Computed values

In experiments on ZrN (Fm-3m), the volume is 11.99 Å³/atom (diffraction).
Q: What does PBEsol give for rock-salt ZrN (No. 225)?
A: The V/N is 12 Å^3/atom.

Task: estimate the DD-RSH-CAM result for Ba1 O5 Sr1 Y2 (No. 8).
Answer: computed band gap 6.1 eV

Task: estimate the r2SCAN result for ordered CdS0.6Se0.4 (No. 71).
Answer: lattice parameter a 3.918 Å, lattice parameter b 5.554 Å, c 19.62 Å, ρ_calc 6.349 g cm⁻³, avg. NN distance rNN 2.739 Å and separation of the closest pair of atoms 2.723 Å

Task: estimate the PET-OMat-S+D3(BJ) (machine-learned potential) result for a neutral Br vacancy in Li2PdBr6 (P-31m) (27-atom cell, from the pure elements).
Answer: ΔEf 1.4 eV

Task: estimate the BLYP result for a C dopant on a P site in P1 Se2 Sr4 (No. 11) (1 in 4).
Answer: N(E) within ~0.4 eV of EF 0.363 states/eV per atom

Task: estimate the HSE06 result for Ag4 Ni1 Sc5 (No. 123).
Answer: computed band gap 0.0 eV

Task: estimate the r²SCAN+D3(BJ) result for a sheet of Re2SSeTe2 (P-1) (3 layers) (remark: doubtful).
Answer: orientationally averaged effective hole mass (harmonic average) 1.591 m₀

Q: What does optB88-vdW give for the (1 1 0) face of Pb3 Se1 Sn2 Te4 (No. 139) (12.6 Å film)?
A: The surface energy per unit area is 0.3 J m-2.